Simulation summary

| Formula | Space group | System | Functional | Remark | Energy of formation [eV per atom] | experiment |
|---|---|---|---|---|---|---|
| Na3Bi | Fm-3m | - | GGA-PBEsol | - | -0.38 | Na3Bi (hexagonal, P63/mmc): formation enthalpy -45.5 kcal/mol (298 K) |
| ZrCrCSi | R3m | - | GGA-PBEsol | - | -0.35 | - |
| Zr₃VS₈ | P2/m | - | LDA | doubtful: it includes the strain energy of another functional's geometry | -1.45 | - |
| BaHfO₂ | R3m | - | SevenNet-0 (machine-learned potential) | - | -2.44 | - |
| VMoP₂ | P3m1 | - | PET-OMat-S (machine-learned potential) | - | -0.74 | - |
| B2 PdCu | - | - | GGA-PBEsol | - | -0.11 | formation enthalpy -25.3 kJ/mol, or -0.131 eV/atom |
| LaAlPb | I4₁md | - | GGA-PBEsol | - | -0.40 | - |
| LaYAl₂O₆ | P3m1 | - | MACE-MPA-0 (machine-learned potential) | - | -2.91 | - |
| GaAlPAs | R3m | - | MS2 | - | -0.51 | - |
| RuBC | P6₃mc | - | GGA-PBE | - | 0.25 | - |
| TaMo₃ | R-3m | - | GGA-PBE | doubtful: it includes the strain energy of another functional's geometry | -0.09 | - |
| zinc germanium dinitride | R3m | - | MACE-MPA-0+D3(BJ) (machine-learned potential) | - | -0.16 | - |
| HfSi₃O₈ | C2 | - | GGA-PBE | - | -2.91 | - |
| zinc-blende SiGe | - | - | WC | doubtful: it includes the strain energy of another functional's geometry | 0.02 | - |
| 15R-carborundum | - | - | r2SCAN+D3(BJ) | - | -0.38 | formation enthalpy -65.6 kJ/mol, or -0.34 eV/atom (15R, 298 K) |
| Fe₂SnPb | P-6m2 | - | MACE-MPA-0 (machine-learned potential) | - | 0.19 | - |
| LiSbOTe | R3m | - | GGA-PBEsol | - | -0.76 | - |
| Li2NbOsS6 | R3 | - | LDA | - | -0.78 | - |
| K2NiF4-type SRO214 | - | - | SevenNet-0 (machine-learned potential) | - | -2.11 | - |
| MgCd₂ZnS₄ | P3m1 | - | GGA-PBEsol | - | -0.85 | - |
| RhIrAl2 | P4/mmm | - | GGA-PBE | - | -1.01 | - |
| In2GaAs3 | Cmc21 | - | GGA-PBE | - | -0.26 | - |
| AgAu₆In₅ | P3m1 | - | LDA | doubtful: it includes the strain energy of another functional's geometry | -0.01 | - |
| TaNb₂P₃ | Cm | Cm chemical order, 50% hetero-pairs | GGA-PBEsol | - | -1.09 | - |
| fluorite-type PtSn₂ | - | - | PET-OMat-S (machine-learned potential) | - | -0.45 | - |
| GaSr₂VO₆ | P4/mmm | - | TPSS | doubtful: it includes the strain energy of another functional's geometry | -2.57 | - |
| AgFeZrF₇ | Cmcm | - | PBE+U | - | -3.06 | - |
| NaCuCl2 | P4/mmm | - | GGA-PBE | - | -0.99 | - |
| BaSnSTe | Pmm2 | - | GGA-PBE | - | -1.09 | - |
| HgPtO₂ | R-3m | - | GGA-PBEsol | doubtful: it includes the strain energy of another functional's geometry | -0.04 | - |
| HfZr₃Si₄ | Pm | - | GGA-PBE | - | -0.94 | - |
| NbTaTi₂Si₄ | Pmmm | - | PET-OMAD-S (machine-learned potential) | - | -0.50 | - |